DFT results

Cd2HgSe2Te (P3m1), (11-20) surface, 6.6 Å film by HSE06 -> calculated electronic band gap 1.99 eV
intermetallic HfZrSn (100) surface (P4/nmm), 10.2 Å film by N12 -> calculated electronic band gap 0.00 eV
intermetallic Zr4Al (110) surface (I4/m), 14.9 Å film by HSE06 -> calculated electronic band gap 0.00 eV
TlO4Br (Pnma), (001) surface, 11.4 Å film by sX-LDA -> calculated electronic band gap 4.65 eV
intermetallic TaCo2Al (Fm-3m) by LAK -> calculated electronic band gap 0.00 eV
francium copper oxide (FrCuO2) (Cmcm) by HSE06 -> calculated electronic band gap 3.00 eV
Cd2OSe (Pnma), (100) surface, 9.0 Å film by HSE06 -> calculated electronic band gap 0.80 eV
vacancy-ordered double perovskite Cs2TeCl6 by LC-ωPBE -> calculated electronic band gap 8.09 eV; vs experimental value: optical gap = 2.51 eV (powder, optical absorption edge)
intermetallic Au2Cu3Al2 (001) surface (C2/m), 12.6 Å film by HSE06 -> calculated electronic band gap 0.00 eV
Y3PSe2, (10-10) film, about 14 Å thick ({211} on the underlying cubic axes) by MS-B86bl -> calculated electronic band gap 0.00 eV
Sc4CP2 (Pbam) by HSE06 -> calculated electronic band gap 0.00 eV
lithium iodide (LiI) (Fm-3m), (110) surface plane, 4.2 Å film by HSE06 -> calculated electronic band gap 4.84 eV; vs experimental value: bulk LiI (Fm-3m): band gap = 5.9 eV